First-principles data

| Crystal | Symmetry | System | Method | Remark | Result | lab value |
|---|---|---|---|---|---|---|
| Li-Cu compound Li<sub>2</sub>Cu | R3m, rhombohedral | - | PET-OMAD-S (machine-learned potential) | - | elastic tensor component C<sub>11</sub> 59.27 GPa; elastic tensor component C<sub>12</sub> 43.23 GPa; elastic tensor component C<sub>13</sub> 11.94 GPa; elastic tensor component C<sub>33</sub> 78.77 GPa; elastic tensor component C<sub>44</sub> -1.35 GPa | - |
| Sr2RuTiO6 | I4/m | - | MACE-MPA-0 (machine-learned potential) | - | elastic tensor component C<sub>11</sub> 236.1 GPa; elastic tensor component C<sub>12</sub> 107.2 GPa; elastic tensor component C<sub>13</sub> 117.5 GPa; elastic tensor component C<sub>33</sub> 257.5 GPa; elastic tensor component C<sub>44</sub> -40.86 GPa | - |
| zirconium nitride fluoride (ZrNF) | F-43m, cubic | - | DFT-PBEsol | doubtful | elastic tensor component C<sub>11</sub> 438.6 GPa | - |
| B2 PtTi | - | - | DFT-PBEsol | doubtful: the cell is unstable against strain in DFT | elastic tensor component C<sub>11</sub> 172.2 GPa; elastic tensor component C<sub>12</sub> 219.9 GPa; elastic tensor component C<sub>44</sub> 57.62 GPa | - |
| Pt-Co-Al compound Pt<sub>3</sub>CoAl<sub>4</sub> | R3, rhombohedral | - | EAM (force field) | - | elastic tensor component C<sub>11</sub> 158.2 GPa; elastic tensor component C<sub>12</sub> 153.8 GPa; elastic tensor component C<sub>13</sub> 125.4 GPa; elastic tensor component C<sub>33</sub> 172.9 GPa; elastic tensor component C<sub>44</sub> 2.52 GPa | - |
| Mo-Al compound MoAl | R-3m, rhombohedral | - | MACE-MPA-0 (machine-learned potential) | - | elastic tensor component C<sub>11</sub> 213.4 GPa; elastic tensor component C<sub>12</sub> 214.9 GPa; elastic tensor component C<sub>13</sub> 76.98 GPa; elastic tensor component C<sub>33</sub> 313.8 GPa; elastic tensor component C<sub>44</sub> 37.83 GPa | - |
| Mg<sub>2</sub>SbCl | R3m, rhombohedral | - | DFT-PBEsol | doubtful: the cell is unstable against strain in DFT | elastic tensor component C<sub>11</sub> 59.59 GPa; elastic tensor component C<sub>12</sub> 43.36 GPa; elastic tensor component C<sub>13</sub> 15.49 GPa; elastic tensor component C<sub>33</sub> 32.93 GPa; elastic tensor component C<sub>44</sub> 5.97 GPa | - |
| barium lead phosphide (Ba<sub>2</sub>PbP<sub>2</sub>) | P-4m2, tetragonal | - | MACE-MPA-0 (machine-learned potential) | doubtful: the cell is unstable against strain in DFT | elastic tensor component C<sub>11</sub> 67.48 GPa; elastic tensor component C<sub>12</sub> 31.51 GPa; elastic tensor component C<sub>13</sub> 35.28 GPa; elastic tensor component C<sub>33</sub> 62.88 GPa; elastic tensor component C<sub>44</sub> -18.91 GPa | - |
| B<sub>3</sub>Al<sub>3</sub>N<sub>5</sub>P | P3m1, trigonal | - | PET-MAD-S 1.6 (machine-learned potential) | - | elastic tensor component C<sub>11</sub> 405.6 GPa; elastic tensor component C<sub>12</sub> 127.8 GPa; elastic tensor component C<sub>13</sub> 11.66 GPa; elastic tensor component C<sub>33</sub> 325.0 GPa; elastic tensor component C<sub>44</sub> -140.4 GPa | - |
| calcium tin oxide (CaSnO<sub>2</sub>) | R3m, rhombohedral | - | MACE-MPA-0 (machine-learned potential) | - | elastic tensor component C<sub>11</sub> 92.54 GPa; elastic tensor component C<sub>12</sub> 81.05 GPa; elastic tensor component C<sub>13</sub> 39.31 GPa; elastic tensor component C<sub>33</sub> 105.7 GPa; elastic tensor component C<sub>44</sub> 39.36 GPa | - |
| strontium mercury telluride (SrHgTe<sub>2</sub>) | R-3m, rhombohedral | - | PET-MAD-S 1.6 (machine-learned potential) | - | elastic tensor component C<sub>11</sub> 42.87 GPa; elastic tensor component C<sub>12</sub> 51.90 GPa; elastic tensor component C<sub>13</sub> 29.84 GPa; elastic tensor component C<sub>33</sub> 59.80 GPa; elastic tensor component C<sub>44</sub> -1.64 GPa | - |
| ordered Ru<sub>2</sub>Si<sub>0.25</sub>Ge<sub>0.75</sub> | P-6m2, hexagonal | - | SevenNet-0 (machine-learned potential) | - | elastic tensor component C<sub>11</sub> 267.9 GPa; elastic tensor component C<sub>12</sub> 305.3 GPa; elastic tensor component C<sub>13</sub> 201.6 GPa; elastic tensor component C<sub>33</sub> 337.6 GPa; elastic tensor component C<sub>44</sub> 20.49 GPa | - |
| Mn6IrNiN2 | Fm-3m | - | SevenNet-l3i5 (machine-learned potential) | - | elastic tensor component C<sub>11</sub> 132.7 GPa; elastic tensor component C<sub>12</sub> 155.4 GPa; elastic tensor component C<sub>44</sub> 48.61 GPa | - |
| SnAsBr | P3m1 | - | DFT (LDA) | doubtful: the cell is unstable against strain in DFT | elastic tensor component C<sub>11</sub> 64.87 GPa; elastic tensor component C<sub>12</sub> 44.21 GPa; elastic tensor component C<sub>13</sub> 24.24 GPa; elastic tensor component C<sub>33</sub> 35.48 GPa; elastic tensor component C<sub>44</sub> -14.02 GPa | - |
| MoNi2Sn | Fm-3m | - | MACE-MPA-0 (machine-learned potential) | - | elastic tensor component C<sub>11</sub> 185.2 GPa; elastic tensor component C<sub>12</sub> 214.0 GPa; elastic tensor component C<sub>44</sub> 75.67 GPa | - |
| sodium tantalum niobium oxide (Na<sub>2</sub>TaNbO<sub>6</sub>) | R-3, rhombohedral | - | MACE-MPA-0+D3(BJ) (machine-learned potential) | - | elastic tensor component C<sub>11</sub> 264.4 GPa; elastic tensor component C<sub>12</sub> 84.64 GPa; elastic tensor component C<sub>13</sub> 87.17 GPa; elastic tensor component C<sub>33</sub> 235.2 GPa; elastic tensor component C<sub>44</sub> -0.08 GPa | - |
| VSi<sub>2</sub>C<sub>2</sub>Sn | P3m1, trigonal | - | PET-OMat-S (machine-learned potential) | - | elastic tensor component C<sub>11</sub> 272.2 GPa; elastic tensor component C<sub>12</sub> 98.41 GPa; elastic tensor component C<sub>13</sub> 44.02 GPa; elastic tensor component C<sub>33</sub> 373.3 GPa; elastic tensor component C<sub>44</sub> -131.2 GPa | - |
| lithium niobium osmium sulfide (Li<sub>2</sub>NbOsS<sub>6</sub>) | R3, rhombohedral | - | SevenNet-0 (machine-learned potential) | - | elastic tensor component C<sub>11</sub> 51.24 GPa; elastic tensor component C<sub>12</sub> 17.53 GPa; elastic tensor component C<sub>13</sub> 5.60 GPa; elastic tensor component C<sub>33</sub> 36.14 GPa; elastic tensor component C<sub>44</sub> -10.46 GPa | - |
| Ta-Mo-Zn compound Ta<sub>2</sub>MoZn | Fm-3m, cubic | - | PET-OMAD-S (machine-learned potential) | - | elastic tensor component C<sub>11</sub> 195.5 GPa; elastic tensor component C<sub>12</sub> 196.2 GPa; elastic tensor component C<sub>44</sub> 76.58 GPa | - |
| In2O | Pn-3m | - | DFT-PBEsol | doubtful | elastic tensor component C<sub>11</sub> 74.05 GPa; elastic tensor component C<sub>12</sub> 48.49 GPa | - |
| In-Ag-Zn compound In<sub>2</sub>AgZn | Fm-3m, cubic | lattice parameters set to Mg<sub>2</sub>AgZn values | PET-OMAD-S (machine-learned potential) | - | elastic tensor component C<sub>11</sub> 109.4 GPa; elastic tensor component C<sub>12</sub> 135.8 GPa; elastic tensor component C<sub>44</sub> 12.67 GPa | - |
| rubidium lithium selenide (RbLiSe) | F-43m, cubic | - | SevenNet-l3i5 (machine-learned potential) | doubtful: the cell is unstable against strain in DFT | elastic tensor component C<sub>11</sub> 36.55 GPa; elastic tensor component C<sub>12</sub> 15.02 GPa; elastic tensor component C<sub>44</sub> -46.79 GPa | - |
| body-centered cubic titanium | - | - | DFT-PBE | doubtful | elastic tensor component C<sub>11</sub> 91.91 GPa; elastic tensor component C<sub>12</sub> 113.8 GPa; elastic tensor component C<sub>44</sub> 37.22 GPa | - |
| platinum (Pt) | - | - | DFT-PBEsol | doubtful | elastic tensor component C<sub>11</sub> 362.4 GPa; elastic tensor component C<sub>12</sub> 257.8 GPa; Poisson's ratio (Voigt–Reuss–Hill average) 0.394; v<sub>L</sub> (polycrystal) 4.200 km/s | C11 347 GPa (fcc), C12 250.7 GPa (fcc, 298 K), Poisson's ratio 0.39 (298 K), longitudinal speed of sound 3.96 km/s (298 K) |
| Mn-Ag-Ga-Pb compound Mn<sub>2</sub>Ag<sub>4</sub>GaPb | R-3m, rhombohedral | - | PET-OMat-S (machine-learned potential) | - | elastic tensor component C<sub>11</sub> 114.3 GPa; elastic tensor component C<sub>12</sub> 63.55 GPa; elastic tensor component C<sub>13</sub> 54.34 GPa; elastic tensor component C<sub>33</sub> 101.6 GPa; elastic tensor component C<sub>44</sub> 8.11 GPa | - |
| sodium monoxide (Na<sub>2</sub>O) | Pn-3m, cubic | lattice parameters set to Ag<sub>2</sub>O values | LDA+U | - | elastic tensor component C<sub>11</sub> 51.85 GPa; elastic tensor component C<sub>12</sub> 74.91 GPa; elastic tensor component C<sub>44</sub> 6.94 GPa | - |
| indium gallium telluride (InGaTe<sub>3</sub>) | P6<sub>3</sub>/mmc, hexagonal | - | DFT-PBEsol | doubtful | elastic tensor component C<sub>11</sub> 48.31 GPa; elastic tensor component C<sub>12</sub> 61.83 GPa; elastic tensor component C<sub>13</sub> 25.61 GPa; elastic tensor component C<sub>33</sub> 85.99 GPa; elastic tensor component C<sub>44</sub> 12.09 GPa | - |
| elemental gallium (Ga) | Fm-3m, cubic | - | MACE-MPA-0 (machine-learned potential) | - | elastic tensor component C<sub>11</sub> 48.15 GPa; elastic tensor component C<sub>12</sub> 49.90 GPa; elastic tensor component C<sub>44</sub> 7.69 GPa | - |
| Pb<sub>8</sub>SSe<sub>4</sub>Te<sub>3</sub> | P3m1, trigonal | - | PET-OMat-S (machine-learned potential) | - | elastic tensor component C<sub>11</sub> 42.37 GPa; elastic tensor component C<sub>12</sub> 43.67 GPa; elastic tensor component C<sub>13</sub> 10.48 GPa; elastic tensor component C<sub>33</sub> 45.92 GPa; elastic tensor component C<sub>44</sub> 8.66 GPa | - |
| copper silver chloride (CuAgCl<sub>2</sub>) | P-4m2, tetragonal | - | SevenNet-0+D3(BJ) (machine-learned potential) | - | elastic tensor component C<sub>11</sub> 50.67 GPa; elastic tensor component C<sub>12</sub> 33.08 GPa; elastic tensor component C<sub>13</sub> 48.53 GPa; elastic tensor component C<sub>33</sub> 66.23 GPa; elastic tensor component C<sub>44</sub> -2.09 GPa | - |
| Sc2O2S | I4/mmm | - | DFT-PBE | doubtful: the cell is unstable against strain in DFT | elastic tensor component C<sub>11</sub> 233.9 GPa; elastic tensor component C<sub>12</sub> 59.22 GPa; elastic tensor component C<sub>13</sub> 36.29 GPa; elastic tensor component C<sub>33</sub> 190.8 GPa; elastic tensor component C<sub>44</sub> -13.91 GPa | - |
| MoAl3 | I4/mmm | - | PET-MAD-S 1.6 (machine-learned potential) | - | elastic tensor component C<sub>11</sub> 157.5 GPa; elastic tensor component C<sub>12</sub> 184.2 GPa; elastic tensor component C<sub>13</sub> 58.87 GPa; elastic tensor component C<sub>33</sub> 271.2 GPa; elastic tensor component C<sub>44</sub> 94.43 GPa | - |